PBE gives TaVN₂ (P6̄) (pressure: 6 GPa) an atomic volume of 10.3 A^3/atom.
PBE gives ordered RuGe₀.₅Si₀.₅ (P2₁) (uniaxial [010] strain of -2.25%, laterally clamped) a ⟨dNN⟩ of 2.416 angstrom, a min. Ge–1NN distance of 2.444 angstrom and a maximum first-shell Ge–neighbour separation r_max of 3.034 angstrom.
MACE-MPA-0 (machine-learned potential) gives perovskite YCrO₃ (under biaxial strain of -0.5% in the (001) plane) (remark: not the ground state) an atomic volume of 11.4 A^3/atom.
rigid-ion Morse (force field) predicts that ZrGeSi₂O₈ (P2/m) (under biaxial strain of -2% in the (100) plane) has a strain energy of 11.37 meV/atom and a mean in-plane normal stress in the tension-positive convention of -9.586 GPa.
r²SCAN gives Cs₂BiSbO₄ (C2) (C2 atomic arrangement with 33% mixed pairs) a calculated band-gap energy of 2.55 eV.
SevenNet-0 (machine-learned potential) predicts that delafossite CuInO2 (R-3m) has an atomic volume of 14.2 A^3/atom. Experiment gives it a volume of 13.60 Å³/atom (diffraction).
PBEsol gives Ga₅BP₆ (Cm) (remark: without LO-TO splitting) a top zone-centre optical mode of 620 cm^-1.
MACE-MPA-0 (machine-learned potential) gives SrCeH₆ (R3̄m) a G_VRH of 50.24 GPa, an isotropic Young's modulus in the Voigt–Reuss–Hill (VRH) scheme of 116.9 GPa, a C11 of 144.2 GPa, a C12 of 26.19 GPa, a C13 of 7.87 GPa and a C33 of 148.8 GPa.